{"compound": "monoclinic Nb₄Ir₃Pt intermetallic", "space_group": "P2/m", "method": "DFT-PBEsol", "mean atomic volume [A^3/atom]": 16}
{"compound": "In3GaAs3Sb", "space_group": "Amm2", "method": "DFT-HSE06", "mean atomic volume [A^3/atom]": 29}
{"compound": "tetragonal ZrNbPt₂Pd₄ intermetallic", "space_group": "P4/mmm", "method": "SevenNet-0 (machine-learned potential)", "mean atomic volume [A^3/atom]": 16}
{"compound": "cubic germanium(II) telluride", "method": "DFT-PBEsol", "mean atomic volume [A^3/atom]": 26, "expt.": "volume 26.81 Å³/atom (diffraction)"}
{"compound": "tetragonal Tl₂AsBi", "space_group": "I-42d", "system": "(110) biaxial strain, ε = -1.2%", "method": "DFT-r2SCAN", "mean atomic volume [A^3/atom]": 35}
{"compound": "tetragonal Hg₂Zn₂SeTe₃", "space_group": "P-4m2", "method": "PBEsol+D3(BJ)", "mean atomic volume [A^3/atom]": 28}
{"compound": "orthorhombic Mo₂WPt₆Cu₃ intermetallic", "space_group": "Cmmm", "system": "(001) biaxial strain, ε = +1%", "method": "EAM (force field)", "mean atomic volume [A^3/atom]": 15}
{"compound": "NiTa2Cl12", "space_group": "P-1", "system": "-3.6% uniaxial strain along [100]", "method": "rVV10", "mean atomic volume [A^3/atom]": 23}
{"compound": "PdSe", "space_group": "R-3m", "method": "optPBE-vdW", "mean atomic volume [A^3/atom]": 20, "expt.": "PdSe (P42/mbc): volume 19.50 Å³/atom (153 K, diffraction)"}
{"compound": "C12H10N2Te2", "space_group": "P1", "method": "r2SCAN+D3(BJ)-ATM+SOC", "remark": "doubtful: the cell isn't fully relaxed", "mean atomic volume [A^3/atom]": 12}
{"compound": "orthorhombic Pd₂Rh₂Cu intermetallic", "space_group": "Cmcm", "method": "DFT-HSE06", "mean atomic volume [A^3/atom]": 14}
{"compound": "3R-gallium monoselenide", "system": "under uniaxial strain of +1.5% in the [11-20] direction", "method": "HSE06+D3", "mean atomic volume [A^3/atom]": 25, "expt.": "unstrained GaSe (P63/mmc): volume 24.24 Å³/atom (diffraction)"}
{"compound": "post-perovskite MgGeO3", "space_group": "Cmcm", "system": "-0.5% biaxial strain in the (001) plane", "method": "DFT-r2SCAN", "mean atomic volume [A^3/atom]": 9, "expt.": "unstrained MgGeO3 (C2/c): volume 10.88 Å³/atom (293 K, diffraction)"}
{"compound": "FeGe2", "space_group": "P4/mmm", "system": "spins ferromagnetic", "method": "DFT-r2SCAN", "remark": "doubtful", "mean atomic volume [A^3/atom]": 15}
{"compound": "tetragonal CuNiO₂ (copper nickel oxide)", "space_group": "I4₁22", "system": "(100) biaxial strain, ε = +2%", "method": "DFT-r2SCAN", "mean atomic volume [A^3/atom]": 10}
{"compound": "monoclinic TlAgCdS₂ (thallium silver cadmium sulfide)", "space_group": "P2/c", "method": "DFT (LDA)", "mean atomic volume [A^3/atom]": 24}
{"compound": "HgZn4S3Se2", "space_group": "Imm2", "system": "+2.4% biaxial strain in the (100) plane", "method": "DFT-r2SCAN", "mean atomic volume [A^3/atom]": 23}
{"compound": "orthorhombic Hf₄Fe₄Cu₂Rh₂AlIn₃", "space_group": "Fmm2", "system": "(001) biaxial strain, ε = -1%", "method": "DFT-PBEsol", "mean atomic volume [A^3/atom]": 15}
{"compound": "LaSrZn2Sn2", "space_group": "P-3m1", "method": "PET-OMat-S (machine-learned potential)", "mean atomic volume [A^3/atom]": 28}
{"compound": "tetragonal In (indium metal)", "space_group": "I4/mmm", "method": "rVV10", "mean atomic volume [A^3/atom]": 28, "expt.": "volume 25.49 Å³/atom (diffraction)"}
{"compound": "orthorhombic Fe₅Co₅PtNi intermetallic", "space_group": "Imm2", "method": "EAM (force field)", "mean atomic volume [A^3/atom]": 11}
{"compound": "tetragonal Fe₅PbAl₄ intermetallic", "space_group": "P4/mmm", "method": "SevenNet-l3i5 (machine-learned potential)", "mean atomic volume [A^3/atom]": 13}
{"compound": "tetragonal WMoPt₂ intermetallic", "space_group": "P4/mmm", "method": "rMS-RPBEl", "mean atomic volume [A^3/atom]": 15}
{"compound": "rhombohedral Ga₇PAs₆", "space_group": "R3m", "method": "DFT-PBEsol", "mean atomic volume [A^3/atom]": 22}
{"compound": "Al3SiCP2N", "space_group": "Pm", "system": "Pm order with 46% unlike pairs", "method": "DFT-HSE06", "mean atomic volume [A^3/atom]": 14}
{"compound": "cubic Si₃Ge₅", "space_group": "P-43m", "method": "SCAN", "mean atomic volume [A^3/atom]": 22}
{"compound": "monoclinic ScIn₂SiS₂", "space_group": "C2/c", "method": "BEEF-vdW", "mean atomic volume [A^3/atom]": 23}
{"compound": "monoclinic C₄H₄FN₃O", "space_group": "P2₁/c", "system": "at 6 GPa", "method": "r2SCAN+D3(BJ)", "mean atomic volume [A^3/atom]": 8, "expt.": "C4H4FN3O (P21/c) at ambient pressure: volume 9.46 Å³/atom (150 K, diffraction)"}
{"compound": "Ga7AsSb6", "space_group": "I-4m2", "method": "PET-OMAD-S (machine-learned potential)", "mean atomic volume [A^3/atom]": 28}
{"compound": "CSi7", "space_group": "P-4m2", "method": "DFT-PBEsol", "mean atomic volume [A^3/atom]": 17}
{"compound": "Mn2FeSn3", "space_group": "Cmmm", "method": "DFT-r2SCAN", "remark": "doubtful", "mean atomic volume [A^3/atom]": 19}
{"compound": "cubic Pd₃Ga₇ intermetallic", "space_group": "Im-3m", "method": "DFT-PBEsol", "mean atomic volume [A^3/atom]": 17}